Simulation summary

We ran HSEsol on the (11$\bar{2}$0) surface of SnPbSeTe (R3m) (film 4.4 angstroms in thickness) and found that its calculated bandgap is 1.55 eV. When CsSrCl3 (P1) is calculated with PBEsol, the calculated bandgap is 4.84 eV. When the (10$\bar{1}$0) surface of MoCrC$_2$ (molybdenum chromium carbide) (P$\bar{3}$m1) (film 4.9 angstroms in thickness) is calculated with PBE (remark: doubtful), the calculated bandgap is 0.00 eV. We ran HSE06@PBE on the (11$\bar{2}$0) surface of ordered CdS$_{0.5}$Se$_{0.5}$ (R3m) (film 8.6 angstroms in thickness) and found that its calculated bandgap is 2.26 eV. In experiments on SiO2 (P3221), the band gap is 8.9 eV (hexagonal, direct). We ran HSE06@PBE on α-quartz SiO$_2$ and found that its calculated bandgap is 7.67 eV. As measured, Ag2SO4 (Fddd) has an optical gap of 3.86 eV (at room temperature, by diffuse reflectance, on a polycrystalline sample). We ran PBE on orthorhombic Ag2SO4 (Fddd) and found that its calculated bandgap is 1.22 eV. When AlP (F-43m) is measured, the band gap is 2.45 eV (zincblende, 298 K, indirect). When cubic AlP is calculated with r2SCAN, the calculated bandgap is 1.92 eV. In experiments on bulk NaBi (L1_0, P4/mmm), the band gap is 0 eV (a metal, no gap). When the (110) surface of NaBi (P4/mmm) (14.4 Å film) is calculated with r²SCAN+D4, the calculated bandgap is 0.00 eV. Measurements on SnZnO3 (R3c) find a band gap of 3.4 eV. When LiNbO3-type SnZnO$_3$ (R3c) is calculated with HSE06, the calculated bandgap is 3.01 eV. When WSeTe (R3m) is calculated with PBE+D3(BJ), the calculated bandgap is 0.73 eV. When the (110) surface of CoAgCu (I4mm) (9.2 Å film) is calculated with PW91, the calculated bandgap is 0.00 eV. We ran LDA on the (11$\bar{2}$0) surface of PbGe$_2$C (P$\bar{6}$m2) (film 7.9 angstroms in thickness) and found that its calculated bandgap is 0.00 eV. When MgZn3O4 (alloy, P63mc) is measured, the band gap is 3.83 eV (film, optical absorption). When MgZn3O4 (Imm2) is calculated with PBEsol, the calculated bandgap is 1.13 eV. We ran PBE0@PBE on the (0 1 0) surface of ordered Ge$_{0.5}$Si$_{0.5}$O$_2$ (Cmmm) (film 15.3 angstroms in thickness) and found that its calculated bandgap is 4.94 eV. We ran PBE on ordered AlP$_{0.2}$As$_{0.8}$ (Cm) and found that its calculated bandgap is 1.43 eV. We ran optB88-vdW on a (10-10) film of SnCu (about 7 Å thick, with Al for the outermost Sn) and found that its calculated bandgap is 0.00 eV. We ran r2SCAN on the (0 0 1) surface of intermetallic PtCu$_2$Al$_2$ (C2/m) (film 17.8 angstroms in thickness) and found that its calculated bandgap is 0.00 eV. We ran rev-vdW-DF2 on a two-dimensional crystal of ReMoS$_2$Se$_2$ (Cm) (layer count 1) and found that its calculated bandgap is 0.00 eV. We ran HSE06@PBE on a two-dimensional crystal of Li$_3$AlGa$_2$S$_6$ (lithium aluminum gallium sulfide) (C2) (3L) and found that its calculated bandgap is 3.05 eV. Experiment gives GaTe0.5Se0.5 (alloy, monoclinic, C2/m) a band gap of 1.8 eV (nanostructure, photoluminescence). When a two-dimensional crystal of ordered GaTe$_{0.5}$Se$_{0.5}$ (P6$_3$mc) (layer count 1) is calculated with HSE06@PBE, the calculated bandgap is 1.99 eV. We ran PBE on a two-dimensional crystal of Zr$_3$TeS$_5$ and found that its calculated bandgap is 0.68 eV. When the (010) surface of SnMgO2 (P21/m) (5.3 Å film) is calculated with HSE06@PBE, the calculated bandgap is 2.36 eV. Experiment gives TiO2 (P42/mnm) a band gap of 3.0 eV (rutile, bulk). When rutile (TiO$_2$) is calculated with PBE, the calculated bandgap is 1.79 eV. When a film with its surfaces parallel to the (001) planes of KCl (potassium chloride) (about 12 Å thick, with sodium in place of the outermost potassium) is calculated with HSE06, the calculated bandgap is 5.95 eV.